{"compound": "Hf2Se4SnTe2", "space_group": "C2/m, no. 12", "system": "constrained to the Hf2TiSe4Te2 lattice", "method": "r2SCAN+D3(BJ)", "computed electronic band gap [eV]": 0.00}
{"compound": "intermetallic HfAg", "space_group": "P4/nmm, no. 129", "system": "[100], [001] shear strain component = +2.25%", "method": "HSE06", "computed electronic band gap [eV]": 0.00}
{"compound": "AlBGa3Sb5", "space_group": "R3m, no. 160", "system": "(0001) biaxial strain, ε_∥ = +3%, ε_⊥ = 0", "method": "PBEsol", "computed electronic band gap [eV]": 0.00}
{"compound": "sodium nickel hydride Na2NiH4", "space_group": "I4/mmm, no. 139", "method": "HSE06", "computed electronic band gap [eV]": 0.00}
{"compound": "fluorite-type strontium dichloride", "method": "DD-RSH-CAM", "computed electronic band gap [eV]": 8.33, "observed": "band gap 7.5 eV (Cl K and L2)"}
{"compound": "intermetallic IrSn2", "space_group": "Fm-3m, no. 225", "method": "r2SCAN", "computed electronic band gap [eV]": 0.00, "observed": "band gap 0 eV (a metal, no gap)"}
{"compound": "aluminum orthophosphate", "space_group": "P2_1, no. 4", "method": "HSE06@PBE", "computed electronic band gap [eV]": 7.47, "observed": "AlPO4 (phase not stated): optical gap 8.1 eV"}
{"compound": "CsOsF6", "space_group": "R-3m", "system": "+1% uniaxial strain along [1-100], other dimensions held", "method": "HSE06", "computed electronic band gap [eV]": 3.65}
{"compound": "C5CrMoSi3", "space_group": "R3m, no. 160", "method": "SCAN+rVV10", "computed electronic band gap [eV]": 0.00}
{"compound": "Hg3PbSSe3", "space_group": "P3m1, no. 156", "method": "GLLB-SC", "computed electronic band gap [eV]": 0.53}
{"compound": "titanium zirconium tantalum selenide TiZrTaSe6", "space_group": "P3m1, no. 156", "method": "HISS", "computed electronic band gap [eV]": 0.00}
{"compound": "ordered Zr0.5Ti0.5Se2", "space_group": "P2/m, no. 10", "method": "HSE06+D3(BJ)", "remark": "doubtful: the gap is so narrow that the bands may be crossed or inverted", "computed electronic band gap [eV]": 0.07}
{"compound": "intermetallic TaCoIr", "space_group": "Pmmm, no. 47", "method": "PBEsol+DMFT", "computed electronic band gap [eV]": 0.00}
{"compound": "intermetallic FeCo5Al4", "space_group": "P4/mmm, no. 123", "system": "15 GPa", "method": "PBEsol+DMFT", "computed electronic band gap [eV]": 0.00}
{"compound": "intermetallic TmMg3", "space_group": "Pm-3m, no. 221", "method": "r2SCAN", "computed electronic band gap [eV]": 0.00}
{"compound": "ordered In0.5Ga0.5S", "space_group": "P3m1, no. 156", "system": "constrained to the InGaSe2 lattice", "method": "LDA", "computed electronic band gap [eV]": 0.40}
{"compound": "K4Cu2AsSb", "space_group": "Amm2", "method": "revTPSS", "computed electronic band gap [eV]": 1.12}
{"compound": "gadolinium copper oxide", "space_group": "I4/mmm, no. 139", "system": "2 GPa", "method": "HSE06", "remark": "doubtful: a missing or small moment may come from starting with too little spin, or none", "computed electronic band gap [eV]": 0.00, "observed": "Gd2CuO4 (I4/mmm) at ambient pressure: band gap 1.41 eV (powder, diffuse reflectance)"}
{"compound": "chalcopyrite cadmium germanium diarsenide", "system": "1 GPa", "method": "GW (G₀W₀@HSE06)", "computed electronic band gap [eV]": 0.73, "observed": "CdGeAs2 (I-42d) at ambient pressure: band gap 0.53 eV (0 K)"}
{"compound": "6H-Ba4O9Ta2", "space_group": "P6_3/m, no. 176", "system": "uniaxial [1-100] strain of +2.4%", "method": "B1WC", "computed electronic band gap [eV]": 5.47}
{"compound": "CrB-type zirconium monosilicide", "system": "uniaxial [100] strain of +1.5%", "method": "HISS", "computed electronic band gap [eV]": 0.00, "observed": "unstrained ZrSi (B27, Pnma): band gap 0 eV (metallic, no gap)"}
{"compound": "In4AuSb5", "space_group": "R-3m", "method": "r2SCAN+rVV10+SOC", "computed electronic band gap [eV]": 0.00}
{"compound": "Al3Ga2N4P2Sc", "space_group": "Cm, no. 8", "system": "+2% biaxial strain parallel to (001)", "method": "CAM-B3LYP", "computed electronic band gap [eV]": 3.80}
{"compound": "gadolinium nickel tin germanide Gd2Ni8SnGe", "space_group": "Immm, no. 71", "method": "PBEsol", "computed electronic band gap [eV]": 0.00}
{"compound": "zirconium nitride Zr4N3", "space_group": "R-3m, no. 166", "method": "PBEsol", "computed electronic band gap [eV]": 0.00}
{"compound": "Co3GeSi2Ti3", "space_group": "P-6, no. 174", "method": "WC", "computed electronic band gap [eV]": 0.00}
{"compound": "KBiSTe", "space_group": "Cm", "method": "DD-r2SCANH", "remark": "doubtful: a label or description may not fit the structure that was computed", "computed electronic band gap [eV]": 1.39}
{"compound": "intermetallic Fe4Pd3Ni", "space_group": "I4/mmm, no. 139", "method": "MGGAC", "computed electronic band gap [eV]": 0.00}
{"compound": "bismuth tantalum vanadium oxide Bi2TaVO8", "space_group": "P2/c, no. 13", "method": "LC-ωPBE", "computed electronic band gap [eV]": 8.85}
{"compound": "intermetallic FeCoSn4", "space_group": "I422, no. 97", "method": "MVS", "computed electronic band gap [eV]": 0.00}
{"compound": "Au2HgSnSSe3", "space_group": "Cm", "method": "optB88-vdW", "remark": "doubtful: so small a gap may close between the k-points", "computed electronic band gap [eV]": 0.07}
{"compound": "calcium iron nickel silicide CaFeNiSi2", "space_group": "I-4m2, no. 119", "system": "-3% biaxial strain parallel to (001)", "method": "r2SCAN", "computed electronic band gap [eV]": 0.00}